GGA-PBEsol run on cubic CaMgAl2 (space group No. 225) (remark: without LO-TO splitting) finished: top optical phonon = 268 cm⁻¹
r²SCAN+D3(BJ)-ATM run on orthorhombic indium orthoniobate (space group No. 30) (remark: without LO-TO splitting) finished: top optical phonon = 840 cm⁻¹ [measured: InNbO4 (P2/c): highest zone-centre phonon = 817 cm⁻¹ (powder, Raman spectroscopy)]
r²SCAN run on rhombohedral ordered Cd0.75Mg0.25S0.75Te0.25 (space group No. 160) (remark: without LO-TO splitting) finished: top optical phonon = 316 cm⁻¹
r²SCAN+D3(BJ) run on tetragonal Ac2SeSBr2 (space group No. 115), +1.5% biaxial strain parallel to (001), zero out-of-plane strain (remark: without LO-TO splitting) finished: top optical phonon = 211 cm⁻¹
r²SCAN run on LaBi4AgS8 (space group R3m), on the lattice of LaIn4AgS8 (remark: without LO-TO splitting) finished: top optical phonon = 370 cm⁻¹
r²SCAN+D3(BJ) run on monoclinic BiSAt (space group No. 11), +4.5% strain along the [100] axis, no transverse cell relaxation (remark: without LO-TO splitting) finished: top optical phonon = 250 cm⁻¹
PET-OMAD-S (machine-learned potential) run on WMoSi2 (space group P-6m2) (remark: without LO-TO splitting) finished: top optical phonon = 449 cm⁻¹
r²SCAN run on rhombohedral SrGaB2O6 (space group No. 148), biaxially strained by +1% in the (0001) plane (remark: without LO-TO splitting) finished: top optical phonon = 1224 cm⁻¹
GGA-PBEsol run on monoclinic AlIn3NP3 (space group No. 8), shear strain of +3.6% between the [100] and [010] directions (remark: without LO-TO splitting) finished: top optical phonon = 651 cm⁻¹
HSE06 run on hexagonal VCuNi (space group No. 187) (remark: without LO-TO splitting) finished: top optical phonon = 263 cm⁻¹
r²SCAN run on cubic MnSTe (space group No. 216), cell parameters taken from ReSTe (remark: without LO-TO splitting) finished: top optical phonon = 458 cm⁻¹
GGA-PBEsol run on Mg2SSe (space group P-4m2) (remark: without LO-TO splitting) finished: top optical phonon = 346 cm⁻¹
PET-OMat-S+D3(BJ) (machine-learned potential) run on rhombohedral Cs4BeSb2 (space group No. 166) (remark: without LO-TO splitting) finished: top optical phonon = 697 cm⁻¹
r²SCAN run on tetragonal Sr2ScTaO6 (space group No. 123) (remark: without LO-TO splitting) finished: top optical phonon = 854 cm⁻¹
GGA-PBEsol run on orthorhombic BaHgSe2 (space group No. 38), uniaxial strain ∥ [100]: +1% (remark: without LO-TO splitting) finished: top optical phonon = 231 cm⁻¹
SOGGA run on tetragonal ZrCo2Sb2 (space group No. 139) (remark: without LO-TO splitting) finished: top optical phonon = 293 cm⁻¹
rVV10 run on HP1-silicon(IV) sulfide (space group No. 14) (remark: without LO-TO splitting) finished: top optical phonon = 569 cm⁻¹ [measured: SiS2 (bulk chain structure of edge-sharing tetrahedra, Ibam): highest zone-centre phonon = 630 cm⁻¹ (Raman)]
r²SCAN run on tetragonal FeCu2Ga4 (space group No. 139), biaxially strained by -2% in the (100) plane (remark: without LO-TO splitting) finished: top optical phonon = 319 cm⁻¹
r²SCAN+D3(BJ) run on rhombohedral Al2PbBr6 (space group No. 146) (remark: without LO-TO splitting) finished: top optical phonon = 479 cm⁻¹
GGA-PBEsol run on Mg3SnSe4 (space group P4/mmm) (remark: without LO-TO splitting) finished: top optical phonon = 253 cm⁻¹
r²SCAN run on BeGaAlSe4 (space group I-4), -1.6% biaxial strain in the (001) plane (remark: without LO-TO splitting) finished: top optical phonon = 479 cm⁻¹
r²SCAN run on orthorhombic Zr5Te (space group No. 65), at 8 gigapascals (remark: without LO-TO splitting) finished: top optical phonon = 212 cm⁻¹
HSE06+D3 run on orthorhombic Al2Te5 (space group No. 36), biaxially strained by +2% in the (001) plane (remark: without LO-TO splitting) finished: top optical phonon = 390 cm⁻¹
Stillinger-Weber (force field) run on zinc-blende mercury(II) sulfide (remark: without LO-TO splitting) finished: top optical phonon = 349 cm⁻¹ [measured: HgS (F-43m): highest zone-centre phonon = 177 cm⁻¹ (film, optical spectra)]